Calculated properties

compound & symmetry & system & theory & remark & result & experiment \\
\hline
Ba4PdCuZn2 & P-6m2 & - & rVV10 & - & elastic constant C33 21.26 GPa; elastic constant C44 5.15 GPa; Poisson's ratio (Hill average) 0.324; longitudinal speed of sound in a polycrystal 2.386 km/s; transverse speed of sound in a polycrystal 1.217 km/s; elastic Debye temperature 121.5 K & - \\
Pb5SSe4 & C2/m, no. 12 & +2% biaxial strain in the (001) plane, other dimensions held & HSE06 & - & calculated band gap 0.9 eV & - \\
Ti4VIn3 & I4/mmm, no. 139 & +2% uniaxial strain along [100] & HSE06 & - & density of states within about 0.2 eV of the Fermi level 0.307 states/eV per atom; energy relative to the unstrained cell 2.163 meV/atom; uniaxial stress, positive in tension 2.032 GPa & - \\
Hg2Zn6S7Se & P3m1, no. 156 & - & r2SCAN & - & density 5.302 g/cm³; mean distance to the nearest neighbour 2.361 Å; lattice constant a 3.907 Å; lattice constant c 25.98 Å; mean distance from the Zn site to its 4 nearest neighbours 2.369 Å & - \\
Ca4Co3Ir3Pb2 & R-3m, no. 166 & +3% biaxial strain in the (0001) plane, other dimensions held & r2SCAN & - & magnetic moment 0.4 μB/atom & - \\
Ti2NbSiGe5 & C2, no. 5 & at 8 GPa & MS-PBEl & - & density of states within about 0.2 eV of the Fermi level 0.305 states/eV per atom & - \\
Ta2Mo5 & I4/mmm & - & vdW-DF3-opt1 & - & formation energy -0.1 eV/atom & - \\
silver antimony telluride & Cmmm, no. 65 & - & SevenNet-l3i5 (machine-learned potential) & - & shear modulus (Hill average) 11.88 GPa; Young's modulus (Hill average) 32.56 GPa; energy relative to the Amm2 structure 31.32 meV/atom; Poisson's ratio (Hill average) 0.370; longitudinal speed of sound in a polycrystal 2.853 km/s; transverse speed of sound in a polycrystal 1.296 km/s & AgSbTe2 (alloy, Fm-3m): longitudinal speed of sound 2.758 km/s (97% dense, ultrasonic pulse-echo), transverse speed of sound 1.629 km/s (97% dense, ultrasonic pulse-echo) \\
Ag3In4 & R-3m, no. 166 & - & PET-OMAD-S (machine-learned potential) & - & formation energy 0.0 eV/atom & - \\
full-Heusler FeCo2Ga & - & - & r2SCAN & - & magnetic moment 1.3 μB/atom & saturation moment per atom 1.292 μB \\
KNbS3 & Amm2 & -3.6% uniaxial strain along [001], other dimensions held & r2SCAN & doubtful: it relaxed to a cell whose proportions differ from the given one's by over 8% & energy relative to the unstrained cell 4.212 meV/atom; uniaxial stress, positive in tension -1.413 GPa & - \\
MnNiGe & P63/mmc, no. 194 & spins parallel & HSE06 & - & largest spin moment on one atom 3.851 μB & - \\
MnGaGe & P4/nmm, no. 129 & +3.6% biaxial strain in the (001) plane, other dimensions held & rSCAN & - & magnetic moment 1.0 μB/atom & unstrained MnGaGe (P4/nmm): saturation moment per atom 0.5533 μB (4.2 K, saturation magnetization) \\
ScCu7O12 & Im-3, no. 204 & - & PBEsol+DMFT & - & largest lasting moment of a d shell in the paramagnet 0.155 μB; largest instantaneous moment of a d shell 0.994 μB; mass enhancement of the quasiparticles 1.357 & - \\
Rb2MgMnF6 & P4/mmm, no. 123 & - & PBEsol & not the ground state & calculated band gap 2.1 eV & - \\
VCoGe & F-43m & - & RPA@r2SCAN & doubtful: it includes the strain energy of another functional's geometry & formation energy -0.4 eV/atom & - \\
Cr2TaNbC4 & R3m & R3m order with 30% unlike pairs & PBEsol & - & density of states within about 0.4 eV of the Fermi level 0.601 states/eV per atom; spin polarisation near the Fermi level 33.22 %; largest spin moment on one atom 1.445 μB; energy relative to the R-3m order with 40% unlike pairs 4.199 meV/atom & - \\
chromium(II) sulfide & P63/mmc, no. 194 & - & LDA & not the ground state; doubtful: it relaxed to a cell whose proportions differ from the given one's by over 8% & magnetic moment 0.0 μB/atom & - \\
VSi3C4 & R3m & - & r2SCAN & - & magnetic moment 0.1 μB/atom & - \\
AuPF6 & F-43m, no. 216 & - & HSE06 & doubtful & hole mass (harmonic mean over directions) 3.380 m_e & - \\
CoNi3Cu2 & P3m1 & - & EAM (force field) & - & volume 11 Å³/atom & - \\
tellurium tetraiodide & I41/amd, no. 141 & - & r2SCAN+D3(BJ) & - & lattice constant a 16.99 Å; lattice constant c 11.85 Å; density 4.937 g/cm³; mean distance to the nearest neighbour 2.870 Å; shortest distance from Te to its first shell of neighbours 2.771 Å; longest distance from Te to its first shell of neighbours 2.788 Å & a = 16.12, c = 11.2 Å (tetragonal, X-ray diffraction), density 5.7 g/cm³ (tetragonal) \\
strontium orthovanadate & C2/m, no. 12 & - & HSE06 & - & volume 14 Å³/atom & Sr3V2O8 (R-3m): volume 14.10 Å³/atom (diffraction) \\
Ru2CoPt4Cu & P4/mmm & - & PBEsol & doubtful & magnetocrystalline anisotropy (positive for an easy axis) -0.228 meV/atom; magnetocrystalline anisotropy per volume (positive for an easy axis) -2.667 MJ/m³ & - \\
ScCo5 & P6/mmm, no. 191 & - & r2SCAN & doubtful: it includes the strain energy of another functional's geometry & formation energy -0.1 eV/atom & - \\
CsRbPdC2 & P3m1 & - & HISS+SOC & - & volume 28 Å³/atom & - \\
Fe2Pt3Pd2 & C2/m, no. 12 & - & MACE-MPA-0 (machine-learned potential) & - & shear modulus (Hill average) 71.50 GPa; Young's modulus (Hill average) 192.4 GPa; Poisson's ratio (Hill average) 0.345; longitudinal speed of sound in a polycrystal 4.547 km/s; transverse speed of sound in a polycrystal 2.209 km/s; elastic Debye temperature 301.5 K & - \\
A-type Y2O3 & P-3m1 & - & PBEsol & - & calculated smallest direct gap 4.532 eV & Y2O3 (cubic bixbyite, Ia-3): optical gap 5.71 eV (powder, diffuse reflectance) \\
GeCl3F3Si & C2/m, no. 12 & at 2 GPa & HSE06+D3 & - & calculated smallest direct gap 6.356 eV; hole mass (harmonic mean over directions) 1.649 m_e & - \\
PbZn5Se6 & P3m1, no. 156 & - & PBEsol & - & volume 24 Å³/atom & - \\
Mg3Nb2S8 & C2/m, no. 12 & - & HSE06 & - & density 2.986 g/cm³; mean distance to the nearest neighbour 2.342 Å; lattice constant a 12.62 Å; lattice constant b 7.519 Å; lattice constant c 6.426 Å; β of the conventional cell 109.9 ° & - \\
SnAl2O4 & Cmcm, no. 63 & - & SevenNet-l3i5+D3(BJ) (machine-learned potential) & without LO-TO splitting & highest zone-center phonon 673 cm-1 & - \\